{"compound": "Tb3Fe5O12 (terbium iron garnet)", "space_group": "Ia-3d", "method": "vdW-DF2", "remark": "4f moments left out", "local spin moment on Fe [μB]": 3.56}
{"compound": "Fe3Al2Si3O12", "space_group": "Ia-3d", "method": "r2SCAN+D3", "remark": "D3 may have made this false", "local spin moment on Fe [μB]": 3.53}
{"compound": "hexagonal FeGe", "space_group": "P6/mmm", "method": "vdW-DF3-opt2", "local spin moment on Fe [μB]": 1.45, "measured": "ordered moment 1.67 μB (hexagonal, for Fe, 4.2 K)"}
{"compound": "Fe2CoGa", "space_group": "F-43m", "method": "PBE+D3", "local spin moment on Fe [μB]": 2.54, "local spin moment on Co [μB]": 1.07}
{"compound": "schafarzikite (FeSb2O4)", "method": "HSEsol", "local spin moment on Fe [μB]": 3.44, "measured": "ordered moment 3.8 μB (for Fe, 4.2 K, neutron powder diffraction)"}
{"compound": "FeOCl (iron oxychloride)", "space_group": "Pmmn", "method": "LDA", "local spin moment on Fe [μB]": 0.81}
{"compound": "fayalite (iron orthosilicate)", "method": "PBE", "local spin moment on Fe [μB]": 3.35, "measured": "ordered moment 4.41 μB (single crystal, for Fe, single-crystal neutron diffraction)"}
{"compound": "L12 FePd3", "method": "revPBE", "local spin moment on Fe [μB]": 3.39, "local spin moment on Pd [μB]": 0.35, "measured": "ordered moment 3 μB (for Fe, atomically ordered, neutron diffraction), ordered moment 0.47 μB (for Pd, neutron diffraction)"}
{"compound": "Fe3Al (triiron aluminide)", "space_group": "Fm-3m", "method": "PBE+D3", "local spin moment on Fe [μB]": 2.36, "measured": "ordered moment 1.46 μB (D03, for Fe, 298 K, A site, neutron diffraction)"}
{"compound": "chalcopyrite AgFeSe2", "space_group": "I-42d", "method": "PBE+U", "local spin moment on Fe [μB]": 3.35}
{"compound": "orthorhombic LuFeO3", "method": "PBE", "local spin moment on Fe [μB]": 3.53, "measured": "LuFeO3 (P63cm): ordered moment 2.84 μB (for Fe, at 6 K, by neutron diffraction, on a bulk sol-gel sample)"}
{"compound": "L12 FePt3", "space_group": "Pm-3m", "method": "r2SCAN-L", "local spin moment on Fe [μB]": 3.44, "local spin moment on Pt [μB]": 0.16, "measured": "ordered moment 3.3 μB (for Fe)"}
{"compound": "PbO-type iron(II) telluride", "method": "r2SCAN+D3", "remark": "D3 may have made this false", "local spin moment on Fe [μB]": 3.07, "measured": "ordered moment 2 μB (for Fe)"}
{"compound": "RbFeMo2O8 (rubidium iron molybdate)", "space_group": "P-3m1", "method": "BEEF-vdW", "local spin moment on Fe [μB]": 3.84, "measured": "RbFeMo2O8 (P-3): ordered moment 3.9 μB (for Fe)"}
{"compound": "gupeiite (triiron silicide)", "method": "vdW-DF-cx", "local spin moment on Fe [μB]": 2.51, "measured": "ordered moment 1.35 μB (DO3 ordered, for Fe, polarized neutron diffraction)"}
{"compound": "BaFeF4", "space_group": "Cmc2_1", "method": "PBEsol", "local spin moment on Fe [μB]": 3.25, "measured": "ordered moment 4.1 μB (for Fe, 4.2 K)"}
{"compound": "rutile iron(II) fluoride", "method": "PBEsol", "local spin moment on Fe [μB]": 3.34, "measured": "ordered moment 3.93 μB (rutile, single crystal, for Fe, high-energy nonresonant magnetic x-ray diffraction)"}
{"compound": "CaFeSi2O6", "space_group": "C2/c", "method": "PBE+D3", "local spin moment on Fe [μB]": 3.40}
{"compound": "M-type hexaferrite BaFe12O19", "method": "B3LYP", "local spin moment on Fe [μB]": 3.94, "local spin moment on O [μB]": 0.42, "measured": "ordered moment 4.27 μB (single crystal, for Fe, 4 K, single-crystal neutron diffraction)"}
{"compound": "inverse spinel iron orthotitanate", "space_group": "Imma", "method": "vdW-DF2", "local spin moment on Fe [μB]": 3.25, "measured": "Fe2TiO4 (phase not stated): ordered moment 4.2 μB (for Fe, 4.2 K)"}
{"compound": "DyFeO3 orthoferrite", "method": "RPBE", "remark": "4f moments left out", "local spin moment on Fe [μB]": 3.61}
{"compound": "Fe2P (diiron phosphide)", "space_group": "P-62m", "method": "PBE", "local spin moment on Fe [μB]": 2.19, "measured": "ordered moment 2.2 μB (for Fe, the largest, at the site with five P neighbours, by neutron diffraction)"}
{"compound": "spinel ZnFe2O4", "space_group": "Fd-3m", "method": "r2SCAN+D3", "local spin moment on Fe [μB]": 3.89, "local spin moment on O [μB]": 0.10, "measured": "ordered moment 4 μB (for Fe, 4.2 K)"}
{"compound": "inverse spinel magnesium ferrite", "space_group": "Imma", "method": "r2SCAN+rVV10", "local spin moment on Fe [μB]": 3.79, "measured": "MgFe2O4 (spinel, Fd-3m): ordered moment 3.89 μB (for Fe, Fe3+ on tetrahedral A site, 14 mol% Mg on A sites, neutron diffraction)"}
{"compound": "La4FeSb2Se10", "space_group": "Pbcm", "method": "PBE+D3", "remark": "D3 may have made this false", "local spin moment on Fe [μB]": 3.02}
{"compound": "ferrosilite (ferrous metasilicate)", "space_group": "Pbca", "method": "RPBE", "local spin moment on Fe [μB]": 3.28}
{"compound": "Bi2Fe4O9", "space_group": "Pbam", "method": "r2SCAN", "local spin moment on Fe [μB]": 3.82, "local spin moment on O [μB]": 0.20, "measured": "ordered moment 3.73 μB (single crystal, for Fe, 15 K, single-crystal neutron diffraction)"}
{"compound": "Ca3Fe2Si3O12 garnet", "method": "vdW-DF2", "local spin moment on Fe [μB]": 3.84}
{"compound": "tetragonal Fe2B", "space_group": "I4/mcm", "method": "r2SCAN+D4", "local spin moment on Fe [μB]": 2.43, "measured": "ordered moment 1.9 μB (tetragonal CuAl2-type, for Fe)"}
{"compound": "orthorhombic yttrium orthoferrite", "method": "B3LYP", "local spin moment on Fe [μB]": 3.92}
{"compound": "L21 Fe2MnSi", "method": "r2SCAN+rVV10", "local spin moment on Fe [μB]": 0.87, "local spin moment on Mn [μB]": 2.74, "measured": "ordered moment 2.3 μB (L2_1 full Heusler, for Mn, neutron diffraction)"}
{"compound": "FeI2", "space_group": "P-3m1", "method": "PBE+U", "local spin moment on Fe [μB]": 3.60, "measured": "ordered moment 3.7 μB (CdI2 type, for Fe)"}